Computed values

PET-MAD-S 1.6 (machine-learned potential) run on orthorhombic PtPdRb4H4 in Cmmm finished: lowest zone-centre optic mode frequency (negative when imaginary) = 37.69 cm⁻¹
r2SCAN run on 4H-SiC, P63mc symmetry prior to optimization finished: bulk modulus B_0 = 228 GPa; vs lab value: bulk modulus 220 GPa (4H, 300 K)
LDA run on rock-salt PbSe, under +5.4% shear between [001] and [110] finished: energy relative to the unstrained structure = 5.051 meV per atom, shear stress = 1.107 GPa
r2SCAN run on rhombohedral Zn4Pb2S5Se in R3m (remark: without LO-TO splitting) finished: highest-frequency Γ mode without LO–TO splitting = 327 cm⁻¹
r2SCAN+SOC run on LaIn2BiTe2S2 in P2/m finished: formation enthalpy = -0.84 eV atom⁻¹
PBEsol run on tetragonal ordered MgSe0.625S0.375 in I4/mmm finished: volume per atom = 19.2 Å^3/atom
HSE06 run on CuAlI4 in I-4 (remark: doubtful) finished: hole eff. mass (directional harmonic avg.) = 1.396 m_0
r2SCAN run on orthorhombic Li2O in Pnma, under uniaxial strain of +1% in the [010] direction finished: computed energy band gap = 6.48 eV; vs lab value: unstrained Li2O (Fm-3m): band gap 8.0 eV
PET-OMAD-S (machine-learned potential) run on trigonal AlInScN3 in P3m1 (remark: without LO-TO splitting) finished: highest-frequency Γ mode without LO–TO splitting = 665 cm⁻¹
TM run on orthorhombic CoB in Pnma, -3% biaxial strain parallel to (010) finished: computed energy band gap = 0.00 eV; vs lab value: unstrained CoB (Pnma): band gap 0 eV (a metal, no gap)
r2SCAN run on BiScO2S in P4mm finished: conduction-band effective mass = 0.32 m_0
rigid-ion Morse (force field) run on rhombohedral AlZn3ScO6 in R3m finished: volume per atom = 11.0 Å^3/atom